First-principles data

crystal; space group; system; theory; calculated band gap [eV]; measured
LaNiCuSi₂; I4̄m2; in the unit cell of ZrNiCuSi₂; hybrid DFT (HSE06); 0.00; -
LaInCu₂O₄; P3̄m1; -; DFT (PBEsol); 0.32; -
CsKTe; R3̄m; -; r2SCAN+D4; 2.36; -
trigonal Se; P3121; +4.5% biaxial strain in the (0001) plane; HSE06+D3(BJ); 1.97; unstrained Se (hexagonal (grey, metallic), P3121): band gap 1.79 eV (300 K)
Al5AsSb4; R3m; at 1 GPa; DFT (r2SCAN); 0.84; -
Hf₄SiP; I422; -; DFT (r2SCAN); 0.00; -
RuIn₃; P4₂/mnm; under uniaxial strain of +2.4% in the [110] direction; hybrid DFT (HSE06); 0.52; -
ordered Sn₀.₅Ge₀.₂₅Si₀.₂₅; C2; -; MS0; 0.21; -
GeSi₃C₃Sn; Cm; +1% equibiaxial strain in (010); hybrid DFT (HSE06); 0.67; -
In₃GaAlAs₅; R3m; -; PBE0+SOC; 1.10; -
Sr₂CuO₃; Immm; -1% equibiaxial strain in (010); hybrid DFT (HSE06); 0.00; unstrained Sr2CuO3 (Immm): optical gap 1.5 eV (roughly, the absorption edge, at an unstated temperature)
Na₂PbSnCl₆; R3; under uniaxial strain of -1% in the [0001] direction; DFT (PBEsol); 3.07; -
BeCu₂Cl₄; I4̄2m; 4 GPa; PBEsol+D3(BJ); 2.43; -
LiSrP; P4/nmm; -; PBEsol+SOC; 0.75; -
SrZn₂Al₂; Fmmm; -; hybrid DFT (HSE06); 0.00; -
Na2Li2CaP2; R-3m; -2.4% uniaxial strain along [1-100]; RS-DDH; 1.96; -